Simulation summary

Na2SiSeO6 (space group R3), +0.75% biaxial strain in the (11-20) plane / PBEsol / wavenumber of the lowest-lying optical phonon at the Brillouin zone centre (negative if imaginary): 190.5 1/cm / average high-frequency dielectric constant: 3.310 / direction-averaged n(0): 1.819
Sr₂CdO₃ (space group I4/mmm), at 8 GPa / r2SCAN / wavenumber of the lowest-lying optical phonon at the Brillouin zone centre (negative if imaginary): 91.97 1/cm / average high-frequency dielectric constant: 4.208 / direction-averaged n(0): 2.051 / optical birefringence (extraordinary minus ordinary): 0.004
LaYC₄ (space group Cmmm) / PET-OMat-S (machine-learned potential) / wavenumber of the lowest-lying optical phonon at the Brillouin zone centre (negative if imaginary): 70.22 1/cm
NbMoCN (space group P6̄m2) / PBEsol / wavenumber of the lowest-lying optical phonon at the Brillouin zone centre (negative if imaginary): 132.5 1/cm / 300 K lattice-scattering resistivity in the basal plane: 39.45 micro-ohm cm / phonon-induced electrical resistivity in the c direction at 300 K: 81.45 micro-ohm cm / electron-phonon coupling strength λ: 0.496 / conduction-electron mean free path at 300 K: 4.612 nm
CaGa2O4 (space group P21/m) / MACE-MPA-0 (machine-learned potential) / wavenumber of the lowest-lying optical phonon at the Brillouin zone centre (negative if imaginary): 109.1 1/cm
ordered MgAs₀.₅P₃.₅ (space group P1), +2% biaxial strain in the (001) plane / PET-MAD-S 1.6 (machine-learned potential) / wavenumber of the lowest-lying optical phonon at the Brillouin zone centre (negative if imaginary): 99.43 1/cm
WAlN₂ (space group P3m1) / HSE06 / wavenumber of the lowest-lying optical phonon at the Brillouin zone centre (negative if imaginary): 177.1 1/cm
CaSi₂O₅ (space group C2/c), on the lattice of CaGe2O5 / r2SCAN+D3(BJ)-ATM / wavenumber of the lowest-lying optical phonon at the Brillouin zone centre (negative if imaginary): 110.1 1/cm / average high-frequency dielectric constant: 3.108 / direction-averaged n(0): 1.763
Cs₄Sn₃PbSb₄ (space group P3m1), -2.4% biaxial strain in the (10-10) plane / r2SCAN / wavenumber of the lowest-lying optical phonon at the Brillouin zone centre (negative if imaginary): 31.15 1/cm
K₂NaCaF₆ (space group Fm3̄m), at 6 GPa / r2SCAN / wavenumber of the lowest-lying optical phonon at the Brillouin zone centre (negative if imaginary): -106.2 1/cm
Al₄AsS₃ (space group I4/mmm) / r2SCAN / wavenumber of the lowest-lying optical phonon at the Brillouin zone centre (negative if imaginary): 62.11 1/cm
BaLaAgS₃ (space group Cmcm), -3% uniaxial strain along [001] / PBEsol / wavenumber of the lowest-lying optical phonon at the Brillouin zone centre (negative if imaginary): 49.70 1/cm
PbBrI (space group R-3m) / SevenNet-0+D3(BJ) (machine-learned potential) / wavenumber of the lowest-lying optical phonon at the Brillouin zone centre (negative if imaginary): 15.34 1/cm
CaRhNiSi₂ (space group I4̄m2), -1.2% uniaxial strain along [110] / PBEsol / wavenumber of the lowest-lying optical phonon at the Brillouin zone centre (negative if imaginary): 176.6 1/cm
Hf₂Sn₃S₁₀ (space group P3̄m1), +3.6% shear strain between [11-20] and [0001] / r2SCAN+D3(BJ) / wavenumber of the lowest-lying optical phonon at the Brillouin zone centre (negative if imaginary): 10.75 1/cm
Ga7P2As3Sb2 (space group R3m) / GFN1-xTB (tight binding) / wavenumber of the lowest-lying optical phonon at the Brillouin zone centre (negative if imaginary): 23.07 1/cm
Ta3Cr (space group P4/mmm), +2% biaxial strain in the (100) plane, other dimensions held / PBEsol / wavenumber of the lowest-lying optical phonon at the Brillouin zone centre (negative if imaginary): 86.69 1/cm
MoPt₂Cu (space group Pmmm) / PET-OMat-S (machine-learned potential) / wavenumber of the lowest-lying optical phonon at the Brillouin zone centre (negative if imaginary): 94.34 1/cm
Cu₂InGaTe₄ (space group I4̄), +0.75% biaxial strain in the (110) plane / r2SCAN / wavenumber of the lowest-lying optical phonon at the Brillouin zone centre (negative if imaginary): 55.41 1/cm
MgZn3S3Se (space group Amm2), -3% biaxial strain in the (001) plane / PBEsol / wavenumber of the lowest-lying optical phonon at the Brillouin zone centre (negative if imaginary): 56.91 1/cm / average high-frequency dielectric constant: 5.891 / direction-averaged n(0): 2.427
Mg₃SnSe₄ (space group P4/mmm) / PBEsol / wavenumber of the lowest-lying optical phonon at the Brillouin zone centre (negative if imaginary): 48.03 1/cm
huanzalaite (MgWO₄), +1.12% shear strain between [100] and [010] / r2SCAN / wavenumber of the lowest-lying optical phonon at the Brillouin zone centre (negative if imaginary): 97.93 1/cm / average high-frequency dielectric constant: 4.100 / direction-averaged n(0): 2.025 [experiment: unstrained MgWO4 (P2/c): refractive index 1.988 (at 633 nm, least principal value, prism coupler)]
ordered Si₀.₅Ge₀.₅ (space group Imm2), -2.4% biaxial strain in the (001) plane, other dimensions held / GFN1-xTB (tight binding) / wavenumber of the lowest-lying optical phonon at the Brillouin zone centre (negative if imaginary): 70.24 1/cm
V₂NbNi (space group P4/mmm) / MACE-MPA-0 (machine-learned potential) / wavenumber of the lowest-lying optical phonon at the Brillouin zone centre (negative if imaginary): 121.2 1/cm
GeBi₂SeTe₃ (space group R3m), +2.4% biaxial strain in the (11-20) plane / r2SCAN+rVV10 / wavenumber of the lowest-lying optical phonon at the Brillouin zone centre (negative if imaginary): 24.95 1/cm
K₂AuH₅ (space group I4mm) / PET-OMat-S (machine-learned potential) / wavenumber of the lowest-lying optical phonon at the Brillouin zone centre (negative if imaginary): 77.26 1/cm
Mo₃Se₃S₂Te (space group P1), on the lattice of Hf3Se3S2Te / rVV10 / wavenumber of the lowest-lying optical phonon at the Brillouin zone centre (negative if imaginary): 29.99 1/cm
Zn₂Si (space group Fm3̄m) / PET-OMat-S (machine-learned potential) / wavenumber of the lowest-lying optical phonon at the Brillouin zone centre (negative if imaginary): 124.9 1/cm
LaF₂I (space group R3̄m) / HSE06+D3 / wavenumber of the lowest-lying optical phonon at the Brillouin zone centre (negative if imaginary): 38.01 1/cm
LiO (space group P6̄m2) / PBEsol / wavenumber of the lowest-lying optical phonon at the Brillouin zone centre (negative if imaginary): 224.8 1/cm
Nb₇Au (space group P4/mmm), at 16 GPa / MACE-MPA-0 (machine-learned potential) / wavenumber of the lowest-lying optical phonon at the Brillouin zone centre (negative if imaginary): 114.1 1/cm
Cs₂LiInCl₆ (space group P3̄m1) / HSE06 / wavenumber of the lowest-lying optical phonon at the Brillouin zone centre (negative if imaginary): 29.72 1/cm